Simulation summary

CaAl3C2N (P63/mmc); DFT (r2SCAN); volume: 12 Å³ per atom
FeCoAlSi (F-43m); DFT (r2SCAN); volume: 11 Å³ per atom
Ti3CuC2 MAX phase, spin polarization neglected; DFT (r2SCAN); volume: 12 Å³ per atom
KLa2Te3 (P63/mmc); DFT-PBEsol; volume: 36 Å³ per atom
KAl6O2N5 (P-4m2); r2SCAN+rVV10; volume: 11 Å³ per atom
alpha-Al2O3; hybrid DFT (HSE06); volume: 8 Å³ per atom; vs experiment: volume = 8.47 Å³/atom (diffraction)
KNa2LaPd6B2 (P6/mmm); DFT (r2SCAN); volume: 19 Å³ per atom
LaAsO4 (I41/a); hybrid DFT (HSE06); volume: 13 Å³ per atom
Li2CdAl4Te8 (C2); r2SCAN+rVV10; volume: 31 Å³ per atom
MgGeSb2 (I-42d); HSEsol; volume: 31 Å³ per atom
Ca7GeNb8F48 (R3m); DFT (r2SCAN); volume: 19 Å³ per atom
KBiO3 (P-31c); DFT (r2SCAN); volume: 17 Å³ per atom